DFT results

We ran DFT-HSE06 on the (100) Al3 Ir1 surface (space group P4<sub>2</sub>/mnm) (16.3 Å thick layer) and found that its calculated electronic band gap is 0.00 eV.
As measured, bulk ScNbO4 (monoclinic wolframite-type, P2/c) has a band gap of 4.8 eV (powder, UV-vis diffuse reflectance). We ran HISS+SOC on the (110) scandium niobate surface (space group C2/m) (3.7 Å thick layer) and found that its calculated electronic band gap is 6.48 eV.
We ran r2SCAN+rVV10 on the (100) Al1 B5 N6 surface (space group C2) (11.9 Å thick layer) and found that its calculated electronic band gap is 2.66 eV.
We ran r2SCAN+D3(BJ) on the (001) As2 Ba1 Ir1 surface (space group Cmcm) (4.5 Å thick layer) and found that its calculated electronic band gap is 0.00 eV.
When the (10-10) Co2 Pd1 surface (space group P-62m) (11.7 Å thick layer) is calculated with HSEsol, the calculated electronic band gap is 0.00 eV.
We ran DFT-HSE06 on the (001) Ba2 O4 V1 surface (space group I4/mmm) (13.3 Å thick layer) and found that its calculated electronic band gap is 1.96 eV.
When the (100) Ba5 Mg1 surface (space group C2/m) (6.8 Å thick layer) is calculated with DFT-HSE06, the calculated electronic band gap is 0.00 eV.
We ran DFT-PBEsol on the (110) Au5 Hf3 surface (space group P4/mmm) (7.4 Å thick layer) and found that its calculated electronic band gap is 0.00 eV.
We ran DFT-r2SCAN on a thin (110)-oriented layer of Ga2 Pd1 Ru1 (about 9 Å thick, with indium in place of the outermost gallium) and found that its calculated electronic band gap is 0.00 eV.
When Dy1 Hg1 (space group Pm-3m) is calculated with DFT-PBEsol, the calculated electronic band gap is 0.00 eV.
We ran HISS+SOC on the (010) Se1 Te2 Zn3 surface (space group Cc) (6.3 Å thick layer) and found that its calculated electronic band gap is 2.61 eV.
When the (100) Hf1 Sc1 Sn1 surface (space group P4/nmm) (8.4 Å thick layer) is calculated with DFT-HSE06, the calculated electronic band gap is 0.00 eV.
We ran DFT-HSE06 on LaCoPoO6 (space group P312) and found that its calculated electronic band gap is 2.38 eV.
When Au1 Si2 Y2 (space group P4/mbm) is calculated with sX-LDA, the calculated electronic band gap is 0.00 eV.
When Al4 In1 Li1 S4 Se4 (space group P-42m) is calculated with DFT-HSE06, the calculated electronic band gap is 2.96 eV.
We ran DFT (LDA) on Ba1 Ga1 Pd2 (space group R-3m) and found that its calculated electronic band gap is 0.00 eV.
We ran DFT-HSE06 on SrLa4Te5 (space group I4/mmm) and found that its calculated electronic band gap is 0.00 eV.
We ran DFT-PBEsol on Mg1 Pd1 Si2 Sr1 (space group I-4m2) and found that its calculated electronic band gap is 0.00 eV.
When As2 Ga1 In3 Sb2 (space group Amm2) is calculated with HISS+SOC, the calculated electronic band gap is 0.66 eV.
We ran CAM-B3LYP on Al2 As2 K2 O1 (space group P-1) and found that its calculated electronic band gap is 5.35 eV.
When F8 Pd1 Pt1 (space group Imm2) is calculated with rSCAN, the calculated electronic band gap is 1.26 eV.
We ran HSE12s on a thin (001)-oriented layer of lutetium orthovanadate (thickness: approx. 8 Å, indexing: ordered cell, substitution: S for outermost O) and found that its calculated electronic band gap is 1.93 eV.
We ran DFT-r2SCAN on Ag2 Bi1 In1 Sn1 (space group P3m1) and found that its calculated electronic band gap is 0.00 eV.
We ran CAM-B3LYP on Al1 Sc1 Te3 (space group R-3) and found that its calculated electronic band gap is 3.08 eV.